Calculated properties

Compound, Space group, Case, Theory, Volume [A^3/atom], experiment
rhombohedral Ni₂Al₅, R3̄m, -, GGA-PBEsol, 14, -
NiAs-type MoN, -, under uniaxial strain of +0.75% in the [11̄00] direction, PET-MAD-S 1.6 (machine-learned potential), 10, unstrained MoN (P63mc): volume 10.01 Å³/atom (diffraction)
Ag, Fm-3m, -, GGA-PBE, 18, "volume 17.05 Å³/atom (293 K, diffraction)"
tetragonal Rb₂GeClI₅, I4mm, at p = 2 GPa, PET-MAD-S 1.6 (machine-learned potential), 35, -